crystal & symmetry & method & cell volume per atom [Å3/atom] & experiment \\
\hline
Sc$_6$MnNi intermetallic & P2$_1$/m, no. 11 & r2SCAN & 21.2 & - \\
calcium scandium oxide & Pnma, no. 62 & r2SCAN+rVV10 & 11.6 & volume = 11.80 Å³/atom (diffraction) \\
Cs$_2$Ag$_2$HgAs$_2$ (cesium silver mercury arsenide) & C2/m, no. 12 & r2SCAN+rVV10 & 38.6 & - \\
Zn$_2$CrS$_4$ (zinc chromium sulfide) & Cm, no. 8 & r2SCAN+rVV10 & 18.8 & - \\